Computed values

Crystal & Symmetry & Theory & Volume [Å^3/atom] & measured \\
\hline
monoclinic N₂O₂B₃F₁₁ & C2 & r2SCAN+rVV10 & 12 & - \\
tetragonal PdNbTiLi & P4/nmm & r2SCAN meta-GGA & 16 & - \\
rhombohedral YCsTe₂ & R3̄m & HSE06 hybrid DFT & 40 & - \\
tetragonal PdSm₂BaO₅ & P4/mbm & r2SCAN meta-GGA & 15 & volume 14.52 Å³/atom (diffraction) \\
orthorhombic Re₃B & Cmcm & r2SCAN meta-GGA & 12 & volume 12.21 Å³/atom (diffraction) \\
CaZnSbBr & P-3m1 & r2SCAN meta-GGA & 29 & - \\
triclinic Si₃As₄O₁₂ & P1 & r2SCAN+rVV10 & 14 & - \\
ScIr2O6 & P-31m & r2SCAN meta-GGA & 11 & - \\
rhombohedral Sb₅Te₁₁ & R3̄m & rev-vdW-DF2 & 33 & - \\
rhombohedral Nb₂ZrScN₄ & R3̄m & r2SCAN meta-GGA & 11 & - \\
cubic NbBiRb₂O₆ & Fm3̄m & HSE06 hybrid DFT & 14 & - \\
rhombohedral Al₂B₃ & R3̄m & r2SCAN meta-GGA & 9 & - \\
cubic Pd₁₆S₇ & I4̄3m & r2SCAN meta-GGA & 16 & volume 15.48 Å³/atom (diffraction) \\
rhombohedral Al₅IrCo₃Fe₄Si₃ & R3m & DFT (PBEsol) & 11 & - \\
Sr3W2O9 & C2/c & r2SCAN meta-GGA & 13 & - \\
gamma′-PdFe₃N & - & r2SCAN meta-GGA & 11 & - \\
orthorhombic GaY₃Te₆ & Cmc2₁ & r2SCAN meta-GGA & 33 & - \\
tetragonal Al₇Li & P4/mmm & r2SCAN meta-GGA & 16 & - \\
Al₅Nd₃O₁₂ garnet & - & r2SCAN meta-GGA & 12 & - \\
YAgO2 & I41/amd & r2SCAN meta-GGA & 14 & - \\
tetragonal Ag₂Pd₅Sm & I4/mmm & r2SCAN meta-GGA & 17 & - \\
cubic Y₃SmO₆ & Ia3̄ & r2SCAN meta-GGA & 15 & - \\
Ta3O7F & Cmmm & r2SCAN meta-GGA & 12 & - \\
Rb6PdGe4Cl24 & C2/m & r2SCAN+rVV10 & 29 & - \\